Benchmark for ZnGeAs2 (I-42d)

### Lattice thermal conductivity at 300 K
| source | value | notes |
|---|---|---|
| measured | 11 W/(m K) | thermal conductivity, 300 K |
| measured | 0.114 W/(cm K), or 11.4 W/(m K) | thermal conductivity, chalcopyrite |
| measured | 10.5 W/(m K) | thermal conductivity, 298 K |
| Boltzmann equation in PET-MAD, on a structure that the potential relaxed and DFT didn't, by the Boltzmann equation in a learned potential | 21.45 W/(m K) | calculated |